DFT results

Q: What does MACE-MPA-0 (machine-learned potential) give for AuNi₂Zn (space group I-4m2, No. 119) (with the lattice vectors of AuCu₂Zn) (remark: without LO-TO splitting)?
A: The ω_max(Γ) is 168 cm⁻¹.

Task: estimate the r2SCAN+rVV10 result for Ga2GeSb2Te7 (space group P-3m1) (on the lattice of Sc2GeSb2Te7) (remark: without LO-TO splitting).
Answer: ω_max(Γ) 181 cm⁻¹

Q: What does DFT-PBEsol give for MoRuW₂ (space group Fm-3m, No. 225) (with the lattice vectors of Nb₂MoRu) (remark: without LO-TO splitting)?
A: The ω_max(Γ) is 203 cm⁻¹.

Task: estimate the DFT-r2SCAN result for Ta4RhCu (space group Cmmm) (remark: without LO-TO splitting).
Answer: ω_max(Γ) 179 cm⁻¹

Experiment gives unstrained CaO (Fm-3m) a highest zone-centre phonon of 295 cm⁻¹ (infrared dielectric response).
Task: estimate the DFT-PBEsol result for calcia (CaO) (space group P6₃/mmc, No. 194) ((0001) plane strained biaxially by +0.75%) (remark: without LO-TO splitting).
Answer: ω_max(Γ) 516 cm⁻¹

Task: estimate the DFT-PBEsol result for Ac₂H₄S (space group R-3m, No. 166) (remark: without LO-TO splitting).
Answer: ω_max(Γ) 1113 cm⁻¹

Task: estimate the DFT-HSE06 result for Ga₆O₁₂Sr₄Te (space group I-43m, No. 217) (remark: without LO-TO splitting).
Answer: ω_max(Γ) 822 cm⁻¹

Task: estimate the DFT-r2SCAN result for Ba₂HfO₆Zr (space group P4/mmm, No. 123) ((001) plane strained biaxially by -2.4%) (remark: without LO-TO splitting).
Answer: ω_max(Γ) 871 cm⁻¹

Task: estimate the DFT-r2SCAN result for B19 WIr (space group Pmma) (-0.75% biaxial strain in the (100) plane) (remark: without LO-TO splitting).
Answer: ω_max(Γ) 193 cm⁻¹

Q: What does DFT-PBEsol give for ordered Ba₀.₂₅Sr₀.₇₅Al₂ (space group P3m1, No. 156) (remark: without LO-TO splitting)?
A: The ω_max(Γ) is 259 cm⁻¹.

Q: What does DFT-r2SCAN give for BiCd₂P₃Si₂ (space group C2, No. 5) (remark: without LO-TO splitting)?
A: The ω_max(Γ) is 459 cm⁻¹.

Task: estimate the PET-OMAD-S (machine-learned potential) result for CdPbSe₂ (space group Pmc2₁, No. 26) (remark: without LO-TO splitting).
Answer: ω_max(Γ) 191 cm⁻¹

Task: estimate the DFT-PBEsol result for Au₆InMg (space group P-6m2, No. 187) (remark: without LO-TO splitting).
Answer: ω_max(Γ) 215 cm⁻¹

Q: What does rVV10 give for CCl₆In₄O (space group R3m, No. 160) (remark: without LO-TO splitting)?
A: The ω_max(Γ) is 2133 cm⁻¹.

Task: estimate the DFT-r2SCAN result for Br₂F₂PdRb₂ (space group Pmm2, No. 25) (remark: without LO-TO splitting).
Answer: ω_max(Γ) 426 cm⁻¹

Experimentally, MgSiN2 (wurtzite-derived orthorhombic, Pna21) has a highest zone-centre phonon of 1026 cm⁻¹ (powder, Raman).
Task: estimate the DFT-r2SCAN result for chalcopyrite magnesium silicon nitride (remark: without LO-TO splitting).
Answer: ω_max(Γ) 887 cm⁻¹

Task: estimate the BLYP result for LaPt₂SrZn₂ (space group P-3m1, No. 164) (remark: without LO-TO splitting).
Answer: ω_max(Γ) 174 cm⁻¹

Task: estimate the DFT-r2SCAN result for AlGa₅P₄Sb₂ (space group Pmm2, No. 25) (+1.5% equibiaxial strain in (001), other strain components zero) (remark: without LO-TO splitting).
Answer: ω_max(Γ) 397 cm⁻¹

Task: estimate the DFT-PBEsol result for C₃Si₂Ti (space group P6₃mc, No. 186) (under uniaxial strain of +2% in the [0001] direction) (remark: without LO-TO splitting).
Answer: ω_max(Γ) 827 cm⁻¹

Task: estimate the DFT-HSE06 result for Ti6IrBi (space group Pm-3) (+1.5% biaxial strain in the (001) plane) (remark: without LO-TO splitting).
Answer: ω_max(Γ) 341 cm⁻¹

Q: What does N12 give for CInTi₂Zr (space group P4/mmm, No. 123) (remark: without LO-TO splitting)?
A: The ω_max(Γ) is 648 cm⁻¹.

Q: What does DFT-PBEsol give for NbPdRu (space group P6₃/mmc, No. 194) (remark: without LO-TO splitting)?
A: The ω_max(Γ) is 245 cm⁻¹.

Q: What does HISS give for CoIrNbRu (space group Pmmm, No. 47) (P = 4.5 GPa) (remark: without LO-TO splitting)?
A: The ω_max(Γ) is 252 cm⁻¹.

Task: estimate the DFT-PBEsol result for B₆Ni₅Pd (space group Cm, No. 8) (remark: without LO-TO splitting).
Answer: ω_max(Γ) 782 cm⁻¹